DFT results

According to r2SCAN meta-GGA, AuAl3In2Se8 in P-4 (on the lattice of AgAl3In2Se8) has a directionally averaged hole effective mass (harmonic mean) of 1.005 m₀ and a median ħω of optical transitions of 5.368 eV.

At the DFT (PBEsol) level, CuAlO2 in C2 (remark: doubtful: the gap is so narrow that the bands may be inverted) shows a directionally averaged hole effective mass (harmonic mean) of 4.378 m₀. Experimentally, CuAlO2 (delafossite 3R, R-3m) has a hole mass of 0.6 m_e (single crystal, in the basal plane, 300 K, ARPES).